Calculated properties

formula, symmetry, system, functional, average volume per atom [Å3/atom], experimental value
Ba₂ZrTiO₆, P4/mmm, -, DFT (PBEsol), 14, -
ThCo3, R-3m, -, DFT (PBEsol), 14, -
Ge₂ZrTiO₆, I4mm, -, MACE-MPA-0 (machine-learned potential), 14, -
RuCo₂MnNi₄, P4̄m2, -, DFT (PBEsol), 11, -
MgZnCu, Imma, +2.4% uniaxial strain along [100], SevenNet-l3i5 (machine-learned potential), 16, -
Ga3AlO6, Cm, -, PET-MAD-S 1.6 (machine-learned potential), 10, -
InGa2P3, P3m1, -, DFT (PBEsol), 22, -
Ga₄TeSeS₂, P3m1, +1% equibiaxial strain in (0001), rVV10, 26, -
α-Ti, -, +3% [112̄0] uniaxial strain, PET-OMat-S (machine-learned potential), 18, unstrained Ti (P63/mmc): volume 17.64 Å³/atom (diffraction)
ZnGeN2, R3m, at 10 GPa, PET-MAD-S 1.6 (machine-learned potential), 11, ZnGeN2 (Pna21) at ambient pressure: volume 11.40 Å³/atom (diffraction)
Ta3WC4, R-3m, -1% uniaxial strain along [0001], DFT (PBEsol), 11, -
Pb2FeNbO6, Fm-3m, spins alternating (111) planes, DFT (PBE), 13, -
Ge2Si, C2/m, at 8 GPa, LAK, 21, -
Ga₄InN₅, R3̄m, +0.5% equibiaxial strain in (0001), PET-OMat-S (machine-learned potential), 11, -
wurtzite GaN, P63mc, +3% biaxial strain in the (11-20) plane, SCAN, 12, unstrained GaN (P63mc): volume 11.52 Å³/atom (diffraction)
MgGeO₃, P4mm, at 0.5 gigapascals, PET-OMat-S+D3(BJ) (machine-learned potential), 11, "MgGeO3 (C2/c) at ambient pressure: volume 10.88 Å³/atom (293 K, diffraction)"